Within r²SCAN+D3, AlB2-type scandium diboride is found to have a length of lattice vector a of 3.130 Å and a lattice constant c of 3.508 Å. In the lab, it shows a = 3.148, c = 3.515 Å (298 K).
Within r²SCAN0, zinc-blende cadmium telluride [F-43m, cubic] is found to have an isotropic shear modulus of 15.6 GPa, an aggregate Young's modulus of 41.6 GPa, an orientation-averaged Poisson's ratio of 0.336, an elastic stiffness c11 of 54.6 GPa, an elastic stiffness c12 of 36.0 GPa and an elastic stiffness c13 of 36.0 GPa. When it is measured, the shear modulus is 13.9 GPa (polycrystal), the Young's modulus is 36.52 GPa (cubic), the Poisson's ratio is 0.41 (zincblende), the C11 is 53.51 GPa (zincblende, 298 K) and the C12 is 36.7 GPa (cubic).
Within GGA-PBE, spinel cadmium indium sulfide is found to have an ε(0) of 14. In the lab, it shows a static permittivity of 17.
Within DD-RSH-CAM with spin-orbit coupling, Zn2CaN2 [P-3m1, trigonal] (geometry optimized with r2SCAN) is found to have a calculated energy gap of 2.1 eV. In experiments on it, the band gap is 1.9 eV (crystalline Zn2CaN2, powder, 300 K, optical absorption).
alpha-BiB3O6 [C2] was studied in BEEF-vdW, where its formation energy equals -2.1 eV per atom.
Fe4O5 [Cmcm, orthorhombic] was studied in LDA, where its length of lattice vector a equals 2.660 Å, its unit cell dimension b equals 9.518 Å and its lattice constant c equals 12.367 Å. As measured, Fe4O5 (Cmcm) has a = 2.896, b = 9.822, c = 12.581 Å (diffraction, on the paper's own axes).
Within vdW-DF3-opt2, CaF2 [Fm-3m] is found to have a longitudinal wave velocity v_l of 6.64 km s⁻¹, a shear-wave speed of 3.61 km s⁻¹ and a Θ_D of 501 K. In the lab, it shows a longitudinal speed of sound of 6.655 km/s (fluorite, 298 K, Hill average of single-crystal constants, pulse ultrasonic), a transverse speed of sound of 3.66 km/s (fluorite, polycrystal) and a Debye temperature of 474 K (representative value).
Within PBE+D3, chalcopyrite-type zinc germanium phosphide (remark: the highest polar mode's) is found to have a TO phonon frequency at Γ of 392 cm-1.
RbAuCl4 [C2/c] was studied in PBE+D3, where its formation energy equals -1.1 eV per atom. In the lab, RbAuCl4 (C2/c) shows a formation enthalpy of -614 kJ/mol (isoperibol solution calorimetry).
Within PBE+D3, kalininite (zinc thiochromite) (remark: D3 may have made this false) is found to have a maximum Gamma-point phonon wavenumber with the LO-TO correction of 380 cm-1.
zinc-blende GaAs [F-43m] was studied in r²SCANh, where its isotropic shear modulus equals 49.7 GPa, its aggregate Young's modulus equals 122 GPa, its orientation-averaged Poisson's ratio equals 0.229, its elastic stiffness c11 equals 122 GPa, its elastic stiffness c12 equals 52.0 GPa and its elastic stiffness c13 equals 52.0 GPa. In the lab, it shows a shear modulus of 46.6 GPa, a Young's modulus of 119 GPa (single crystal), a Poisson's ratio of 0.29 (sphalerite), a C11 of 118.1 GPa (zincblende, single crystal, pure) and a C12 of 53.8 GPa (cubic, single crystal).
Within HSEsol, orpiment (arsenic(III) sulfide) is found to have a volume per atom of 24 A^3/atom. As measured, As2S3 (P21/c) has a volume of 23.38 Å³/atom (diffraction).
Within revTPSS, CdDyCsSe3 [Cmcm, orthorhombic] is found to have a formation energy of -1.4 eV per atom.
HgCs2Se2 [Pbam, orthorhombic] (r2SCAN+rVV10 optimized structure) was studied in LC-ωPBE, where its calculated smallest valence-to-conduction band separation at the same k-point equals 7.65 eV. In experiments on it, the optical gap is 3.0 eV (at an unstated temperature, by diffuse reflectance, on a powder).
orthorhombic copper zinc silicon sulfide was studied in GGA-PBE, where its length of lattice vector a equals 7.389 Å, its unit cell dimension b equals 6.467 Å and its lattice constant c equals 6.165 Å. In the lab, it shows a = 7.437, b = 6.4, c = 6.139 Å (296 K, diffraction, on the paper's own axes).
Within LDA, Fe7C3 [Pnma] is found to have an isotropic shear modulus of 110 GPa, an aggregate Young's modulus of 292 GPa, an orientation-averaged Poisson's ratio of 0.332, an elastic stiffness c11 of 389 GPa, an elastic stiffness c12 of 198 GPa and an elastic stiffness c13 of 222 GPa.
Within BEEF-vdW, Reuss's bound, as under hydrostatic pressure, chromium(III) oxychloride [Pmmn, orthorhombic] is found to have a bulk modulus B of 24 GPa. In the lab, CrOCl (Pmmn) shows a bulk modulus of 29 GPa (orthorhombic FeOCl-type layered ambient phase, single crystal, single-crystal x-ray diffraction in diamond anvil cell).
Within B3LYP, thallium vanadium sulfide [I-43m, cubic] is found to have a volume per atom of 30 A^3/atom. In the lab, it shows a volume of 26.41 Å³/atom (diffraction).
fangite (Tl3AsS4) was studied in HSEsol, where its volume per atom equals 27 A^3/atom. When it is measured, the volume is 27.39 Å³/atom (diffraction).
Within GGA-PBEsol, cubic Laves phase lanthanum dialuminide [Fd-3m, cubic] is found to have a volume per atom of 22 A^3/atom.
Within OFR2, tongbaite (chrome carbide) is found to have an elastic stiffness c33 of 548 GPa, an elastic stiffness c44 of 232 GPa and an elastic stiffness c66 of 242 GPa.
spinel Cr2ZnSe4 was studied in r²SCAN0, where its calculated smallest valence-to-conduction band separation at the same k-point equals 2.40 eV. Experimentally, it has a band gap of 1.3 eV (295 K, optical).
rutile CrO2 [P42/mnm] was studied in BEEF-vdW, where its volume per atom equals 10 A^3/atom. In experiments on it, the volume is 9.50 Å³/atom (diffraction).
dysprosia [Ia-3, cubic] (geometry optimized with r2SCAN) was studied in G₀W₀@r²SCAN (remark: 4f levels left out), where its calculated smallest valence-to-conduction band separation at the same k-point equals 6.10 eV. In the lab, it shows a band gap of 4.8 eV.